Calculated properties

- Co2PdNi2 (R-3m), at 10 GPa: DFT (r2SCAN) atomic volume 11.2 A^3/atom
- Ti5MoN6 (C2/m), [001] axis strained uniaxially by -2.4%: DFT (r2SCAN) atomic volume 9.5 A^3/atom
- MgSnO2 (P4mm): PBE+D3(BJ) atomic volume 17.1 A^3/atom
- CoZnO2 (Cm), -1.5% equibiaxial strain in (001): DFT (PBEsol) atomic volume 11.2 A^3/atom
- Zn2Cr2Nb2O9 (P1): PBE+U atomic volume 11.9 A^3/atom
- TaCuAl2 (I4/mmm): DFT (PBE) atomic volume 15.6 A^3/atom
- TiCo6Ge3Si3 (P3m1), -3% equibiaxial strain in (0001): DFT (PBEsol) atomic volume 11.4 A^3/atom
- AlPS2Te2 (C2), -1.5% equibiaxial strain in (001): PBE+D3(BJ) atomic volume 28.1 A^3/atom
- WMoSe3Te (P3m1): optB88-vdW atomic volume 22.8 A^3/atom
- Cu3Se2 (Cmm2), -1.2% equibiaxial strain in (001): DFT (PBE) (remark: doubtful: it relaxed to a cell whose proportions differ from the given one's by over 8%) atomic volume 17.7 A^3/atom [observed: unstrained Cu3Se2 (P-421m): volume 17.54 Å³/atom (diffraction)]
- GaAlSb2 (Ima2): DFT (PBEsol) atomic volume 29.0 A^3/atom
- rutile GeO2: DFT (PBEsol) atomic volume 9.4 A^3/atom [observed: volume 9.26 Å³/atom (diffraction)]
- Pt3IrAl4 (R3), [0001] axis strained uniaxially by -2%: PET-MAD-S 1.6 (machine-learned potential) atomic volume 14.3 A^3/atom
- Ti2GeSi3 (C222), [001] axis strained uniaxially by +1.5%: PET-OMAD-S (machine-learned potential) atomic volume 14.3 A^3/atom
- Sc2RuFeO6 (R3): DFT (PBE) atomic volume 11.2 A^3/atom
- Te (Pm-3m): r2SCAN+D3(BJ) atomic volume 31.6 A^3/atom [observed: Te (P3121): volume 33.99 Å³/atom (diffraction)]